Calculated properties

We ran PBEsol on Mn incorporated on the Ti sublattice in AlPtRuTi [P4mm] (1 in 8) and found that its DOS near E_F (about ±0.4 eV) is 0.466 states/eV per atom, its spin polarization near the Fermi level is -0.37 %, its net μ_spin per cell is 4.858 μB and its largest on-site spin moment is 3.748 μB.
When the (010) facet of GaAu2Te3 [Cc] (6.6 Å film) is calculated with r2SCAN+SOC, the DOS near E_F (about ±0.2 eV) is 0.447 states/eV per atom.
When Co substituting for Ni in Zr3IrNi2Zn3 [P-62m] (1 in 6) is calculated with PBEsol, the DOS near E_F (about ±0.4 eV) is 0.717 states/eV per atom.
We ran r2SCAN on Cr substituting for Mg in akimotoite (MgSiO3) [R-3] (1 in 8) and found that its a is 4.738 Å, its lattice constant c is 13.65 Å, its avg. dopant–NN distance (6 neighbors) is 2.126 Å and its relative change in volume per atom is 0.939 %.
We ran HSE06 on the (100) facet of Sn6Au2Pd [C2/m] (10.1 Å film) and found that its work function φ is 4.43 eV.
Experiment gives Ni2GeO4 (Fd-3m) an ordered moment of 2.2 μB (spinel, for Ni, neutron diffraction). When spinel nickel germanate is calculated with DD-RSH-CAM, the calculated maximum bandgap in the neighbourhood of the Fermi energy is 4.595 eV, the calculated ε(lowest unoccupied) − ε(highest occupied) is 4.595 eV and the largest on-site spin moment is 1.835 μB.
When Ga substituting for Cd (site 1 of 2) in Mg2CdZnO4 [Pm] (1 in 4) is calculated with PET-OMat-S (machine-learned potential), the ΔE_sub is -1.32 eV.
When the (100) facet of ordered InP0.5As0.5 [Pmn2_1] (10.6 Å film) is calculated with HSE06, the conduction band minimum below the vacuum level is 3.89 eV.
When Br incorporated on the Li sublattice (site 2 of 2) in Föppl-structure lithium peroxide (1 in 16) is calculated with LDA (remark: doubtful: it includes the strain energy of another functional's geometry), the ΔE_sub is 5.28 eV.
When Al incorporated on the B sublattice in Pt4BaB4 [I4/m] (1 in 12) is calculated with r2SCAN, the DOS near E_F (about ±0.4 eV) is 0.247 states/eV per atom.
We ran r2SCAN on Fe substituting for V in CV2 [P-3m1] (1 in 18) and found that its ΔE_sub is 1.78 eV.
When Zn incorporated on the Ge sublattice in CuPdSrGe2 [I-4m2] (1 in 10) is calculated with r2SCAN+SOC, the DOS near E_F (about ±0.4 eV) is 0.430 states/eV per atom.
In experiments on undoped Li3TaO4 (C2/c), the smallest direct gap is 4.85 eV (diffuse reflectance). When Ru incorporated on the Ta sublattice in beta-lithium orthotantalate (1 in 4) is calculated with GW (G0W0 from r2SCAN), the calculated maximum bandgap in the neighbourhood of the Fermi energy is 3.538 eV and the calculated ε(lowest unoccupied) − ε(highest occupied) is 3.538 eV.
When MnHf6As2 [P-62m] is calculated with PBEsol, the atomic volume is 18.3 Å^3/atom.
Experiment gives TaSe2 (R3m) a = 3.46 Å (6R). When 6R-tantalum diselenide is calculated with rVV10, the a is 3.514 Å and the lattice constant c is 38.18 Å.
We ran r2SCAN on the (100) surface of MgGaAs [C2] (3.7 Å film) (remark: doubtful: the gap is so narrow that the bands may be crossed or inverted) and found that its calculated band gap is 0.13 eV.